DFT results

Ga<sub>2</sub>AlP<sub>2</sub>As (P3m1, trigonal), neutral missing As atom, vs. pure elements, 24 atoms/cell
functional: PBEsol
remark: doubtful
formation energy E<sub>f</sub>: 3.52 eV

Ta<sub>2</sub>HfSi<sub>6</sub>(0 0 1) surface (C222, orthorhombic), 6.6 Å thick film
functional: PBEsol
calculated bandgap energy: 0.00 eV

TiMoN<sub>2</sub> (P-3m1, trigonal)
functional: SevenNet-l3i5 (machine-learned potential)
lowest optical-branch frequency at the BZ center (negative for an imaginary mode): -146.3 cm^-1

CuGaO2 (Pna21), neutral O vacancy (site 2 of 2), 32-atom cell, from the pure elements
functional: MACE-MPA-0 (machine-learned potential)
formation energy E<sub>f</sub>: 3.24 eV

ordered Sn<sub>0.5</sub>Ge<sub>0.5</sub>O<sub>2</sub> (Cmmm, orthorhombic)
functional: PBEsol
unit-cell parameter a: 6.451 Å
b lattice parameter: 6.562 Å
unit cell dimension c: 3.060 Å
crystallographic density D<sub>x</sub>: 6.546 g cm⁻³
mean nearest-neighbour distance: 1.929 Å
average bond length from Ge to its 6 closest atoms: 1.924 Å

WCrSi<sub>4</sub>(1 0 0) surface (C2/m, monoclinic), 15.3 Å thick film
functional: r2SCAN
remark: doubtful
surface energy per unit area: 2.49 J m⁻²

ZrCuSi<sub>2</sub>(1 0 0) surface (P4/nmm, tetragonal), 5.5 Å thick film
functional: PBEsol
workfunction: 4.28 eV

TaNbS4, sheet
functional: r2SCAN
workfunction: 6.15 eV

tetragonal AgInSe<sub>2</sub>
functional: PBEsol+D3(BJ)-ATM
V/N: 26.5 Å³/atom
observed: volume 27.00 Å³/atom (diffraction)

SnSSe (Cm, monoclinic), sheet, 2 layers thick
functional: PBE+D3(BJ)
remark: doubtful
ionisation energy: 6.04 eV

Hf<sub>3</sub>ZrCN(0 1 0) surface (Amm2, orthorhombic), 11.3 Å thick film
functional: r2SCAN
DOS near E<sub>F</sub> (about ±0.2 eV): 0.646 states/eV per atom

RuIr (P-6m2), (11-20) surface, 4.1 Å film
functional: PBEsol
workfunction: 4.91 eV

Cs<sub>2</sub>SnCl<sub>6</sub>(1 1 1) surface (Fm-3m, cubic), 17.3 Å thick film
functional: PET-MAD-S 1.6 (machine-learned potential)
surface energy per unit area: 0.09 J m⁻²

PbZrO3 (Amm2)
functional: PBEsol
V/N: 14.5 Å³/atom
observed: volume 14.36 Å³/atom (diffraction)

Na<sub>3</sub>LiAgCl<sub>3</sub>Br<sub>2</sub>(1 0 0) surface (Imm2, orthorhombic), 7.9 Å thick film
functional: WC
ionisation energy: 5.30 eV

YTiSi(1 0 0) surface (P4/nmm, tetragonal), 6.1 Å thick film
functional: PBE
DOS near E<sub>F</sub> (about ±0.2 eV): 1.014 states/eV per atom
spin polarization near E<sub>F</sub>: 5.49 %
maximum spin magnetic moment on a single atom: 0.408 μ_B